First-principles data

| Crystal | Symmetry | Case | Functional | Remark | Result | experimental value |
|---|---|---|---|---|---|---|
| CaNi₅ | P6/mmm | - | GGA-PBEsol | - | cell volume per atom 13.1 Å3/atom | - |
| Sr₂AgGaO₄ | P4/mmm | sheared by +4.5% between the [110] and [001] axes | PET-OMAD-S (machine-learned potential) | - | E_strained − E_unstrained 1.520 meV atom⁻¹; shear component of the stress tensor 0.737 GPa | - |
| HfTiV2O8 | P2 | - | r²SCAN | - | density of states N(E) averaged over approximately EF ± 0.4 eV 0.255 states/eV per atom; spin polarization near the Fermi level 99.93 %; maximum local spin moment 1.089 μB | - |
| InGaN2 | P3m1 | at 9 GPa | GFN1-xTB (tight binding) | without LO-TO splitting | highest phonon wavenumber at q = 0 (without LO–TO splitting) 530 cm⁻¹ | - |
| SrAl₆HfO₁₂ | C2 | - | GGA-PBE | - | cell volume per atom 12.7 Å3/atom | - |
| Sc2HfNbAg4 | Pmm2 | - | LDA | - | density of states N(E) averaged over approximately EF ± 0.2 eV 0.928 states/eV per atom | - |
| Ti2Se3S | - | sheet | GGA-PBE | - | work function Φ 5.36 eV | - |
| high quartz (silica) | - | +1.5% uniaxial deformation along [11̄00] | r²SCAN | - | cell volume per atom 13.7 Å3/atom | unstrained SiO2 (P6222): volume 13.23 Å³/atom (diffraction) |
| CoPtCu | I4mm | - | GGA-PBE | - | density of states N(E) averaged over approximately EF ± 0.2 eV 0.937 states/eV per atom; average electron speed at the Fermi level 3.282 10⁵ m/s; spin polarization near the Fermi level -61.82 %; maximum local spin moment 1.829 μB; Drude ħω_p (rms average over x, y and z) 5.981 eV; intraband plasma frequency ωp (E ∥ ab) 6.167 eV | - |
| InGa₃Al₂As₆ | P3m1 | - | HSE06+D3(BJ) | - | calculated Eg (direct) 1.109 eV | - |
| ordered Si₀.₅Ge₂.₅N₄ | Pm | biaxially strained by +1.5% in the (001) plane | LAK | - | calculated Eg (direct) 3.280 eV | - |
| CdI2-type hafnium disulfide | - | - | r2SCAN+rVV10 | - | lowest ω_opt(Γ) (< 0 if imaginary) 158.0 cm⁻¹ | - |
| HfTi2TaSi8 | Pm | - | GGA-PBEsol | - | density of states N(E) averaged over approximately EF ± 0.4 eV 0.370 states/eV per atom | - |
| CoNiCuAl | I4̄m2 | - | SevenNet-l3i5 (machine-learned potential) | - | cell volume per atom 11.6 Å3/atom | - |
| ordered In₀.₇₅Ga₀.₂₅Te₀.₅Se₀.₅ | Cm | -1.5% uniaxial deformation along [100] | r2SCAN+rVV10 | - | calculated bandgap 0.39 eV | - |
| Co₂IrAg | Pmm2 | - | optB88-vdW | - | density of states N(E) averaged over approximately EF ± 0.2 eV 1.114 states/eV per atom; average electron speed at the Fermi level 2.411 10⁵ m/s; spin polarization near the Fermi level -39.27 %; maximum local spin moment 1.752 μB | - |